compound  space group  system  theory  remark  result  experiment
hexagonal tripotassium antimonide (K3Sb)  P63/mmc  -  PET-MAD-S 1.6 (machine-learned potential)  -  atomic volume 43 Å^3/atom  volume 42.02 Å³/atom (diffraction)
monoclinic BiMg3Sb  C2/m  -  GGA-PBEsol  -  polycrystalline shear wave velocity 1.871 km/s; Debye temperature from elastic constants 208.7 K  -
cubic dipotassium sulfide (K2S)  Fm-3m  -  DFT-LDA  -  Voigt–Reuss–Hill shear modulus 10.69 GPa; Young's modulus (Voigt–Reuss–Hill average) 27.88 GPa; elastic modulus C11 39.81 GPa; elastic modulus C12 15.63 GPa; elastic modulus C44 9.85 GPa; Voigt-Reuss-Hill Poisson ratio ν_VRH 0.304  -
rhombohedral VTa2B6  R-3m  -  RPBE  doubtful: it includes the strain energy of another functional's geometry  energy relative to the composition-weighted average of TaB2 and VB2 in their P6/mmm forms 6.204 meV atom⁻¹  -
cubic strontium difluoride  Fm-3m  -  PBE+D3(BJ)  -  CBM effective mass 0.51 m_e  -
tetragonal PdHf2  I4/mmm  -  revPBE  -  atomic volume 20 Å^3/atom  volume 19.48 Å³/atom (diffraction)
SiSe2  I-42d  -  PET-OMAD-S (machine-learned potential)  -  atomic volume 25 Å^3/atom  SiSe2 (Ibam): volume 28.28 Å³/atom (diffraction)
tetragonal MgSb2  I4/mcm  -  GGA-PBEsol  without LO-TO splitting  highest Γ-point phonon frequency 269 cm-1  -
tetragonal tantalum trialuminide (TaAl3)  P4/mmm  -  GGA-PBE  -  atomic volume 17 Å^3/atom  TaAl3 (I4/mmm): volume 15.75 Å³/atom (293 K, diffraction)
hexagonal Pt5Ca  P6/mmm  -  GGA-PBEsol  -  atomic volume 18 Å^3/atom  -
tetragonal MoSiC2  P-4m2  -  r²SCAN  -  a 3.130 Å; lattice constant c 4.793 Å; density 5.236 g/cc; avg. NN distance r_NN 1.940 Å  -
tetragonal InZrN2  P4/mmm  periodic 1/1 multilayer  GGA-PBEsol  -  ρλ along the c-axis 12.76 10⁻¹⁶ Ω m²  -
cubic ordered Ta0.5Nb0.5Al  Fm-3m  fixed TaNbMo2 cell  GGA-PBEsol  -  computed E_g 0.0 eV  -
trigonal ordered Mg0.5Zn0.5Se  P3m1  -0.5% (0001) biaxial strain  GGA-PBEsol  -  atomic volume 24 Å^3/atom  -
NiCu2Al3  P4/mmm  -  DFT-LDA  -  atomic volume 12 Å^3/atom  -
trigonal AlInPSb  P3m1  -  GGA-PBEsol  -  atomic volume 27 Å^3/atom  -